Simulation summary

## monoclinic Au1 Ba2 In3 [Cm], biaxially strained by +3% in the (001) plane
r²SCAN results
calculated band gap: 0.00 eV

## hexagonal S2 Zr1 [P63mc], +1.2% [0001] uniaxial strain
HSE06+D3 results
calculated band gap: 1.96 eV
measured: unstrained S2 Zr1 (1T, P-3m1): band gap = 1.7 eV

## trigonal Al3 As3 Ga1 Sb1 [P3m1]
B3PW91 results
calculated band gap: 1.28 eV

## trigonal Si7 Sn1 [P3m1], (0001) plane strained biaxially by +3.6%, remaining dimensions unchanged
revTPSS results
calculated band gap: 0.00 eV

## Al3PAsSb [Cm], at 0.5 GPa
HSE06 results
calculated band gap: 1.47 eV

## trigonal Hf2 Te6 Ti1 [P-3m1], (0001) plane strained biaxially by +2%, remaining dimensions unchanged
HSE12s+SOC results
calculated band gap: 0.00 eV

## tetragonal Ga1 In3 [I4/mmm]
r²SCAN results
calculated band gap: 0.00 eV

## rhombohedral Ge9 Si1 [R3m]
HSE06 results
calculated band gap: 0.86 eV

## In4SbPBi2 [I-4], +2% biaxial strain in the (001) plane
r2SCAN+rVV10 results
calculated band gap: 0.00 eV

## tetragonal Mg2 Sc1 Sn1 [P4/mmm], under an applied pressure of 2 GPa
HISS results
calculated band gap: 0.00 eV

## monoclinic F2 Se1 Te1 Y2 [C2/m], biaxially strained by +1% in the (010) plane
PBEsol results
calculated band gap: 0.61 eV

## cubic Rh1 Sb1 Se1 [P213]
HSE06 results
calculated band gap: 1.21 eV